crystal & space group & system & functional & remark & result & experiment \\
\hline
hexagonal tantalum diboride & - & - & DFT-LDA & - & N(E) within ~0.4 eV of EF 0.309 states/eV per atom & - \\
Hf2Zr2WC5 & R-3m & nitrogen-on-carbon substitution (N_C) (next to 6 Zr), doped with 6.67% nitrogen & r²SCAN & doubtful: the cells may differ in a second way, such as a distortion that only some of them made, so their differences needn't come from the stated change & N(E) within ~0.4 eV of EF 0.195 states/eV per atom & - \\
ZrGeSi (010) surface & Fdd2 & 6.8 Å thick & GGA-PBE & - & work function 3.56 eV & - \\
LuAP (LuAlO3) & R3m & zinc-on-lutetium substitution (Zn_Lu), 1/7 substitution & GGA-PBE & - & a 3.348 Å; lattice parameter c 17.72 Å; average nearest-neighbor distance at the 6-coordinate dopant site 2.175 Å; relative change in volume per atom -1.809 % & - \\
CsTlClBr & P4mm & (110) surface, 10.3 Å film & HSE06@PBE & - & VBM depth below vacuum 5.82 eV & - \\
ZrTi2N3 (001) surface & Immm & 13.9 Å thick & DFT-LDA & doubtful: it includes the strain energy of another functional's geometry & E_surf 3.15 J/m2 & - \\
ScAlO3 & R32 & Ga substituting for Al, 1 in 8 & DFT-LDA & doubtful: it includes the strain energy of another functional's geometry & substitution energy 3.02 eV & - \\
FeCoPtNi & Pmmm & - & LAK & doubtful: it includes the strain energy of another functional's geometry & formation energy from the elements -0.24 eV atom⁻¹ & - \\
Pb4Ti2Sb2O13 & Imm2 & neutral antimony-site vacancy (V_Sb), calculated in a cell of 42 atoms & GGA-PBE & - & highest spin moment of any atom 0.210 μB & - \\
indium monotelluride (InTe) & C2/m & (010)-oriented surface, 6.7 Å thick & HSEsol & doubtful: the step to a band edge, which was taken from another method's bands, may not hold here & calculated direct band gap 0.757 eV & bulk InTe (I4/mcm): band gap 0.22 eV (polycrystal, optical absorption) \\
rock-salt tin arsenide (110) surface & - & 10.1 Å thick & GGA-PBEsol & - & mean nearest-neighbour (NN) spacing 2.786 Å; separation of the film's two opposite outermost atomic planes 8.116 Å; minimum interatomic distance 2.762 Å & - \\
LiInSe2 & Pna21 & (010) surface, 17.1 Å film & GGA-PBE & - & VBM depth below vacuum 6.02 eV & - \\
L21 Ru2FeSi (110) surface & - & 8.3 Å thick & GGA-PBEsol & - & E_surf 2.69 J/m2 & - \\
Co2NiAl & I4/mmm & copper-on-nickel substitution (Cu_Ni), 1/8 substitution & GGA-PBEsol & - & a 3.532 Å; lattice parameter c 7.028 Å; average nearest-neighbor distance at the 12-coordinate dopant site 2.508 Å; relative change in volume per atom 0.342 % & - \\
palladium (Pd) & - & - & GGA-PBEsol & - & K0 204 GPa & bulk modulus 180.8 GPa (298 K, isothermal) \\
GaAl3P3As (11-20) surface & R3m & 7.8 Å thick & GGA-PBEsol & doubtful: it includes the strain energy of another functional's geometry & E_surf 0.89 J/m2 & - \\
Hf4Sc2FeSb2 & Amm2 & - & GGA-PBE & - & N(E) within ~0.4 eV of EF 0.886 states/eV per atom; energy of mixing ΔE_mix (reference states: Sc6FeSb2 and Hf6FeSb2, both in space group P-62m) 61.62 meV/atom & - \\
cubic gallium nitride & - & neutral nitrogen-site vacancy (V_N), calculated in a cell of 32 atoms & GGA-PBEsol & doubtful & total spin magnetic moment of the cell 0.103 μB; highest spin moment of any atom 0.005 μB & - \\
TaNbPN & P1 & - & PET-MAD-S 1.6 (machine-learned potential) & - & K0 222 GPa & - \\
ordered Sb2S1.5Te1.5 & Cm & nanosheet, 2L & DFT-LDA & - & E_vac − E_CBM 4.84 eV & - \\
WPtS3Te & P3m1 & neutral interstitial platinum (Pt_i), 24-atom cell, μi = μi(pure element) & rev-vdW-DF2 & - & formation energy E_f 0.36 eV & - \\
HfVSe4 & P21/c & (001) surface, 11.9 Å film & r²SCAN & - & work function 5.38 eV & - \\
LiSr2Ge3 & Pnnm & (010) surface, 17.6 Å film & GGA-PBE & - & work function 2.05 eV & - \\
Ti2Ni2SiGe & Pmn21 & - & DFT-LDA & - & N(E) within ~0.4 eV of EF 0.502 states/eV per atom; energy of mixing ΔE_mix (reference states: TiNiGe and TiNiSi, both in space group Pnma) -0.192 meV/atom & - \\
wurtzite cadmium oxide (11-20) surface & - & 3.6 Å thick & GGA-PBEsol & - & mean nearest-neighbour (NN) spacing 2.203 Å; separation of the film's two opposite outermost atomic planes 1.227 Å; minimum interatomic distance 2.203 Å & - \\
In3P2As & I-4m2 & - & MACE-MPA-0 (machine-learned potential) & - & K0 64 GPa & - \\
tohdite (HAl5O8) & - & zinc-on-aluminum substitution (Zn_Al) (site 2 of 3), 1/10 substitution & r²SCAN & - & total spin magnetic moment of the cell 1 μB; highest spin moment of any atom 0.208 μB & - \\
NiCu5 & - & thin film exposing the (010) face, thickness: approx. 11 Å & optB88-vdW & - & work function 4.65 eV & - \\
ordered Ga0.4Al0.6Sb (11-20) surface & R3m & 4.4 Å thick & SevenNet-0 (machine-learned potential) & - & E_surf 0.33 J/m2 & - \\
Ta2NbC3 & Fmmm & - & DFT-LDA & - & N(E) within ~0.4 eV of EF 0.313 states/eV per atom & - \\
ordered NbAs0.75P0.25 & Cm & antimony-on-phosphorus substitution (Sb_P), 1/6 substitution & r²SCAN & - & a 12.22 Å; cell parameter along the b axis 3.449 Å; lattice parameter c 6.885 Å; average nearest-neighbor distance at the 6-coordinate dopant site 2.704 Å; relative change in volume per atom 1.336 % & - \\
ordered Hf0.5Zr0.5N (110) surface & P4/mmm & 4.6 Å thick & GGA-PBE & - & E_surf 1.46 J/m2 & - \\